[r²SCAN] MgTi₃N₄ [C2/m, no. 12]: average volume per atom = 10 Å³ per atom
[a hydrogen-like model (on r2SCAN's band mass)] InSbSe₃ [Pnma, no. 62], Si at the In position (remark: a hydrogen-like estimate): donor level below the CBM (HSE06) = 0.01 eV, deepest defect level from the nearest band edge (HSE06) = 0.01 eV
[r²SCAN] ε-Cu₃Sn [Cmcm, no. 63]: modulus of elasticity in shear = 47 GPa, modulus of elasticity = 126 GPa; vs experiment: Cu3Sn (Pmmn): shear modulus = 41.69 GPa (293 K, from Young's modulus and Poisson's ratio measured in compression), Young's modulus = 108.3 GPa (293 K, static compression test)
[r²SCAN] BaTiV2O8 [P-3m1]: modulus of elasticity in shear = 37 GPa, modulus of elasticity = 95 GPa
[r²SCAN] Ba₂PbOsO₆ [C2/m, no. 12]: density ρ = 8.02 g cm⁻³, formation energy with respect to competing phases = 49 meV atom⁻¹, atomization energy per atom = 5.21 eV atom⁻¹, DOS at the Fermi level = 0.37 per eV per atom
[r²SCAN] As2TeSe2 [P21/c]: density ρ = 4.88 g cm⁻³, formation energy with respect to competing phases = -3 meV atom⁻¹, atomization energy per atom = 2.71 eV atom⁻¹
[GGA-PBEsol] Ti2Sn [I4/mcm] (remark: with most of the surface rearranged): average surface energy γ_avg of the Wulff particle = 1.374 J m⁻², largest {hkl} Wulff area fraction = 40 %, flatness of the equilibrium crystal habit = 1.24, particle elongation (Gibbs–Wulff construction) = 1, sphericity of the Wulff shape = 0.96, formation energy of a 5 nm nanoparticle = 0.019 eV atom⁻¹
[r²SCAN] La₁₆OsO₁₆Se₃S₈ [Cm, no. 8] (remark: the magnetic order is undecided): max. atomic moment = 0.98 μB, magnetization = 0.03 T, energy of the lowest non-ferromagnetic order relative to the ferromagnetic state = -1 meV per magnetic atom
[r²SCAN] Zr₂Ti₃Ge₄ [Pnma, no. 62], (1 2 0) slab: γ_surf = 1.9 J m⁻²
[r2SCAN+rVV10] La₃Bi₂Se [P3̄m1, no. 164]: net magnetization = 0.0 μB per atom
[r²SCAN] Ba2SrUO6 [R-3]: clamped-ion permittivity ε∞ computed with the r2SCAN functional = 3.90
[a hydrogen-like model (on r2SCAN+rVV10's band mass)] BaBi₂O₄ [C2/m, no. 12], Y at the Ba position (remark: a hydrogen-like estimate): donor level below the CBM (HSE06) = 0.03 eV, deepest defect level from the nearest band edge (HSE06) = 0.03 eV
[r²SCAN] alpha-CuAlCl₄: density ρ = 2.61 g cm⁻³, formation energy with respect to competing phases = -9 meV atom⁻¹, atomization energy per atom = 3.51 eV atom⁻¹
[the study of a defect (r2SCAN+rVV10, against HSE06's band edges)] Ag₂HgGeTeS₃ [Cm, no. 8], F in an interstitial position: defect formation energy (DFE) with EF at the center of the band gap, under defect-favoring growth conditions = 0.86 eV, interstitial formation energy at mid-gap (elemental reference) = -2.27 eV
[r²SCAN] PaZrCo [P4/mbm, no. 127]: formation enthalpy = -0.1 eV atom⁻¹
[r²SCAN] HfZrO4 [P21/c], interstitial H: partial atomic volume of a single added H atom = 4.1 Å3, ΔM_tot of the cell on adding one H atom = 0.00 μB